Calculated properties

When InGaAlP3 (Cc) is calculated with HISS, the calculated E<sub>g</sub> (direct) is 2.942 eV and the direction-averaged hole mass m<sub>h</sub> (harmonic mean) is 0.273 m_e.
When a 2D slab of 2H-CdI<sub>2</sub> (3L) is calculated with PBE0@PBE, the calculated E<sub>g</sub> (direct) is 4.169 eV. Experiment gives CdI2 (P63mc) a smallest direct gap of 3.8 eV (at an unstated temperature, by optical reflectivity, on a single crystal).
We ran r²SCAN+rVV10 on ordered AlP<sub>0.6</sub>As<sub>0.2</sub>Sb<sub>0.2</sub> (R3m) and found that its calculated E<sub>g</sub> (direct) is 1.123 eV.
We ran HISS+SOC on AgCdGaTe<sub>3</sub>(010) (Cm) (t<sub>film</sub> = 6.7 Å) and found that its calculated E<sub>g</sub> (direct) is 2.020 eV.
We ran HISS on ordered In<sub>0.6</sub>Al<sub>0.4</sub>As<sub>0.2</sub>Sb<sub>0.8</sub>(100) (C2) (t<sub>film</sub> = 5.0 Å) and found that its calculated E<sub>g</sub> (direct) is 1.535 eV.
When Rb<sub>3</sub>LaCl<sub>6</sub> (C2/m) is calculated with AM05, the calculated E<sub>g</sub> (direct) is 4.826 eV.
We ran HSE06 on corundum-type In<sub>2</sub>S<sub>3</sub> and found that its calculated E<sub>g</sub> (direct) is 1.685 eV. In experiments on In2S3 (β, I41/amd), the smallest direct gap is 2.03 eV (300 K, optical).
When Zn<sub>2</sub>NBr(100) (Pna2<sub>1</sub>) (t<sub>film</sub> = 6.2 Å) is calculated with HISS+SOC, the calculated E<sub>g</sub> (direct) is 3.937 eV. Experiment gives bulk Zn2NBr (Pna21) a band gap of 3.28 eV.